First-principles data

Ga4InPAs4 [R3m], at 2 GPa
functional: DFT-HSE06
calculated band-gap energy: 1.10 eV

Ta-Rh-Al compound TaRh2Al [P4/mmm], -2% uniaxial strain along [110]
functional: DFT-r2SCAN
a-axis lattice constant: 2.868 Å
lattice parameter c: 6.958 Å
density: 12.01 g/cm^3
mean nearest-neighbour distance: 2.598 Å
minimum first-shell coordination distance d_min of Rh: 2.542 Å
longest Rh–neighbour distance in the first coordination sphere: 3.141 Å

lithium barium bismuth oxide LiBa4Bi3O12 [Im-3m], +1% uniaxial strain along [111]
functional: DFT-PBEsol
atomic volume: 15.4 Å^3/atom

MgSiB4 [P6/mmm]
functional: DFT (LDA)
calculated band-gap energy: 0.00 eV

Ti-Mn-Au compound TiMnAu6 [C2/m]
functional: PBEsol+DMFT
largest long-lived d-shell local moment in the paramagnetic state: 3.916 Bohr magnetons
max. instantaneous d moment: 3.990 Bohr magnetons

Ni-Hf compound NiHf [R-3m]
functional: mBEEF
formation energy from the elements: -0.19 eV per atom
measured: NiHf (Cmcm): formation enthalpy -96.7 kJ/mol (by direct synthesis calorimetry)

InGeTe3 [R-3], -4.5% biaxial strain in the (0001) plane
functional: HSE06+D3
calculated band-gap energy: 0.67 eV

In2CdSiO6 [R3], +4.5% uniaxial strain along [0001], other dimensions held
functional: DFT-r2SCAN
calculated lowest direct bandgap: 1.686 eV

Ca2ZrO4 [I4/mmm]
functional: DFT-r2SCAN
atomic volume: 14.4 Å^3/atom

Nb2AuCuAg4Te8 [I-4m2], at 3 GPa
functional: DFT-r2SCAN
atomic volume: 28.5 Å^3/atom

C6H8N2 [P2_1/c]
functional: r2SCAN+D3(BJ)
conduction-band effective mass: 1.83 m_e

C14H20AuF12N2O2 [P2/c]
functional: r2SCAN+D4
formation energy from the elements: -0.71 eV per atom